Computed values

At the PET-OMAD-S (machine-learned potential) level, SnSi<sub>4</sub>Ge<sub>2</sub>C in #6 (+2% (001) biaxial strain) (remark: without LO-TO splitting) shows a highest zone-center phonon of 721 cm-1.
At the rVV10 level, Sn<sub>3</sub>Te<sub>2</sub>I<sub>2</sub> in #12 (remark: without LO-TO splitting) shows a highest zone-center phonon of 127 cm-1.
According to r²SCAN, MgRuGa in #47 (+1.6% (100) biaxial strain) has a density of states within about 0.2 eV of the Fermi level of 0.640 states/eV per atom, a mean Fermi velocity of 4.350 10⁵ m/s, an energy relative to the unstrained cell of 4.336 meV/atom and a mean in-plane stress, positive in tension of 1.950 GPa.
According to OFR2, CuIn in #12 has a density of states within about 0.2 eV of the Fermi level of 0.246 states/eV per atom and a mean Fermi velocity of 11.11 10⁵ m/s.
As measured, YNbO4 (C2/c) has a volume of 12.22 Å³/atom (diffraction). At the HSE level, YNbO4 in C2/m shows a volume of 15 Å³/atom.
At the HSE12+SOC level, ordered Cd<sub>0.25</sub>Hg<sub>0.75</sub>S<sub>0.75</sub>Te<sub>0.25</sub> in #160 shows a volume of 28 Å³/atom.
At the PET-OMat-S (machine-learned potential) level, ordered Ga<sub>0.25</sub>Al<sub>0.75</sub>Sb in #115 shows a mean lattice thermal conductivity at 300 K of 27.41 W/(m K), a lattice thermal conductivity across the c axis at 300 K of 28.71 W/(m K), a lattice thermal conductivity along the c axis at 300 K of 24.81 W/(m K) and a mean lattice thermal conductivity at 300 K with a single isotope of each element of 27.81 W/(m K).
According to r²SCAN, BaHfAu<sub>2</sub>Ga<sub>2</sub> in #187 has a formation energy of -0.7 eV/atom.